Formula  Space group  System  Functional  Remark  Result  measured
rhombohedral Sc₂Fe₁₇C₃  No. 166  +2.4% [0001] uniaxial strain, lateral dimensions fixed  DFT (PBEsol)  -  mean distance to the nearest neighbour 2.030 Å; shortest distance from Fe to its first shell of neighbours 1.819 Å; longest distance from Fe to its first shell of neighbours 3.001 Å  -
trigonal MnNiP₂  No. 164  -  DFT (PBE)  doubtful  mean Fermi velocity 4.369 10⁵ m/s  -
low cristobalite (SiO₂)  -  uniaxially strained by -0.5% along [001]  non-SCC DFTB (tight binding)  -  energy relative to the unstrained cell 0.040 meV/atom; uniaxial stress, positive in tension -0.185 GPa  -
tetragonal Cs₃PdF₅  No. 127  -  DFT (PBE)  -  calculated smallest direct gap 2.156 eV  -
zinc blende CuCl  -  uniaxially strained by +1% along [001]  RPBE  -  lowest optical phonon at the zone centre (negative if imaginary) 100.9 cm⁻¹  -
orthorhombic Sn₃SiGe₂  No. 44  -  DFT (PBEsol)  -  longest distance from Si to its first shell of neighbours 2.602 Å  -
In3GaP4  Amm2  -  DFT (r2SCAN)  -  volume 24 Å³ per atom  -
Al2SeS  -  sheet  DFT (r2SCAN)  without LO-TO splitting  top optical phonon 480 cm⁻¹  -
orthorhombic TaNb₂C₃  No. 71  -  DFT (r2SCAN)  -  lattice constant a 3.166 Å; lattice constant b 4.476 Å; lattice constant c 9.501 Å; density 9.938 g/cm³; mean distance to the nearest neighbour 2.230 Å; shortest distance from Nb to its first shell of neighbours 2.238 Å  -
monoclinic Mo₄SeTe₇  No. 6  -2.4% biaxial strain parallel to (001)  rev-vdW-DF2  doubtful  hole mass (harmonic mean over directions) 0.778 m_e; energy relative to the unstrained cell 14.90 meV/atom  -
rhombohedral BiFeO₃  No. 161  -1.2% biaxial strain parallel to (0001)  DFT (PBEsol)  doubtful  mean electron mass 5.57 electron masses  -
monoclinic Mo₃Mn₃Sn₂  No. 6  -  MACE-MPA-0 (machine-learned potential)  -  volume 16 Å³ per atom  -
trigonal Zn₂SeTe  No. 156  -  Stillinger-Weber (force field)  -  bulk modulus 78 GPa  -
rhombohedral ReSSe  No. 160  -  r2SCAN+rVV10  doubtful: it includes the strain energy of another functional's geometry  energy of formation -0.2 eV per atom  -
hcp Cd  P63/mmc  +2% biaxial strain in the (0001) plane  DFT (r2SCAN)  -  volume 22 Å³ per atom  unstrained Cd (P63/mmc): volume 21.59 Å³/atom (diffraction)
tetragonal Co₂NiPt  No. 139  -  DFT (PBEsol)  -  density 13.20 g/cm³; mean distance to the nearest neighbour 2.529 Å; lattice constant a 3.576 Å; lattice constant c 7.311 Å; mean distance from the Pt site to its 12 nearest neighbours 2.548 Å  -